Computed values

TiSiGe (space group F222) was studied in DFT (PBE), where its V/N equals 15.2 A^3/atom. Within PBE+D4, AlGaP2 (space group P-4m2) is found to have a maximum zone-centre vibrational frequency of the computational cell of 443.9 cm^-1 and an excess enthalpy over a mechanical mixture of F-43m GaP and F-43m AlP of 3.740 meV atom⁻¹. In2AlP2As (space group P3m1) was studied in PET-OMAD-S (machine-learned potential), where its B0 equals 65 GPa. Within MACE-MPA-0 (machine-learned potential), HfZr3O4S2Te2 (space group P1) is found to have a G_VRH of 34.48 GPa, a polycrystalline Young's modulus (Hill) of 93.95 GPa, a maximum zone-centre vibrational frequency of the computational cell of 480.3 cm^-1, an excess enthalpy over a mechanical mixture of P21 Zr2O2STe and P21 Hf2O2STe of -3.183 meV atom⁻¹, a Poisson's ratio (Hill) of 0.363 and a polycrystalline P-wave velocity of 4.824 km/s. Within DFT (r2SCAN), the Mg4ZnO5(100) surface (space group C2/m) (8.6 Å film) is found to have a surface energy of 3.35 J/m^2. W substituting for Ta in Li2TaNbO6 (space group R-3) (1 in 4) was studied in DFT (PBEsol), where its length of lattice vector a equals 5.172 Å, its lattice parameter c equals 13.69 Å, its mean distance between the dopant and its 6 nearest neighbours equals 1.935 Å and its volumetric strain based on volume per atom equals -0.040 %. the Fe2Si(10-10) surface (space group P-3m1) (13.6 Å film) was studied in CHGNet 0.3.0 (machine-learned potential), where its surface energy equals 1.29 J/m^2. the FeCoSi4(11-20) surface (space group R-3m) (3.8 Å film) was studied in DFT (PBE) (remark: doubtful), where its work function equals 4.52 eV. the CuZr2(110) surface (space group C2/m) (6.0 Å film) was studied in PET-OMat-S (machine-learned potential), where its surface energy equals 1.60 J/m^2. A 2D form of NbWSe4 (space group C2/m) (1 layer) was studied in PBE+D3(BJ), where its work function equals 5.33 eV. BaHfS3 (space group I4/mcm) was studied in DFT (r2SCAN), where its length of lattice vector a equals 6.951 Å and its lattice parameter c equals 10.13 Å. Neutral Zn on the Cd site in CdZn3O4 (space group P3m1) (32-atom cell) was studied in DFT (PBE), where its calculated largest energy gap near the Fermi level equals 0.336 eV and its calculated energy separation between the highest filled and lowest empty states equals 0.336 eV. Measurements on CdZn3O4 (alloy, P63mc) find a band gap of 2.46 eV (film, near-band-edge luminescence). bct In was studied in PBE+D3(BJ)+SOC, where its calculated bandgap energy equals 0.00 eV. In experiments on it, the band gap is 0 eV (a metal, no gap). the CdHgSe2(110) surface (space group Pmn21) (11.4 Å film) was studied in PET-MAD-S 1.6 (machine-learned potential), where its surface energy equals 0.25 J/m^2. A neutral Al vacancy defect (site 2 of 2) in InGaAlP3 (space group P3m1) (36-atom cell) was studied in DFT (PBEsol), where its average outward displacement of the defect's nearest neighbors equals -0.078 Å and its largest displacement of a host atom equals 0.222 Å. the InGaAlN3(001) surface (space group P21) (14.7 Å film) was studied in rVV10, where its ionization potential equals 6.29 eV. the TaNb3O8(010) surface (space group Cmmm) (3.5 Å film) was studied in DFT (PBEsol), where its near-Fermi-level density of states (DOS, window half-width ≈ 0.2 eV) equals 0.613 states/eV per atom. Within DFT (PBE), GaScO3 (space group C2/m) (remark: doubtful) is found to have a hole eff. mass (directional harmonic avg.) of 1.436 m0. Within DFT (LDA), a neutral Sn vacancy defect in rutile SnO2 (space group P42/mnm) (24-atom cell, Sn-rich) (remark: doubtful: it includes the strain energy of another functional's geometry) is found to have an E_f of 12.56 eV. Within WC, FeCu4Al5 (space group P4/mmm) is found to have a near-Fermi-level density of states (DOS, window half-width ≈ 0.4 eV) of 0.322 states/eV per atom. Within DFT (PBE), the NbIrGe(001) surface (space group Pnma) (14.9 Å film) is found to have a surface energy of 2.30 J/m^2. Within MACE-MPA-0 (machine-learned potential), Si substituting for Hf (site 1 of 2) in Hf3ZrO8 (space group I-42m) (1 in 6) is found to have a ΔE_sub of 2.88 eV. A neutral Fe vacancy defect in LaFeSi (space group P4/nmm) (24-atom cell) was studied in DFT (r2SCAN), where its average outward displacement of the defect's nearest neighbors equals -0.044 Å and its largest displacement of a host atom equals 0.095 Å. The (100) surface of Ga2PAs (space group P-4m2) (9.8 Å film) was studied in HSE06@PBE, where its calculated bandgap energy equals 1.40 eV. Experiment gives bulk Ga2PAs (alloy, F-43m) a band gap of 2.0 eV (300 K). Within DFT (PBEsol), NbSiC2 (space group R3m) is found to have a min. optical phonon freq. at Γ (imag. as negative) of 137.2 cm^-1. Within DFT (PBEsol), the (0001) surface of corundum V2O3 (space group R-3c) (7.1 Å film) is found to have a work function of 3.27 eV. In experiments on V2O3 (R-3c), the work function is 4.9 eV (photoemission spectroscopy). Within PBE+rVV10L, a Si-on-Al substitution (site 2 of 2) in Ga6Al2TeSe7 (space group P3m1) (25% Si) (remark: doubtful) is found to have a net spin magnetization integrated over the cell of 0.182 μB and a largest local spin magnetic moment μ_spin of 0.021 μB. Within PET-OMat-S (machine-learned potential), a neutral Si vacancy defect in tetragonal WSi2 (under -3.6% of biaxial strain in the (001) plane, 27-atom cell, W-rich) is found to have an E_f of 0.94 eV. Within EAM (force field), the (100) surface of W4Re (space group C2/m) (19.4 Å film) is found to have a surface energy of 2.92 J/m^2. the CdHgS2(11-20) surface (space group P3m1) (4.1 Å film) was studied in DFT (PBEsol), where its mean nearest-neighbour (NN) spacing equals 2.441 Å, its film thickness (nucleus to nucleus) equals 2.476 Å and its shortest interatomic distance equals 2.437 Å. The (010) surface of marcasite FeTe2 (space group Pnnm) (15.4 Å film) was studied in DFT (PBEsol) (remark: doubtful), where its work function equals 4.77 eV. Within DFT (PBEsol), Mg2AlInP2O10 (space group P21) is found to have a calculated bandgap energy of 3.82 eV.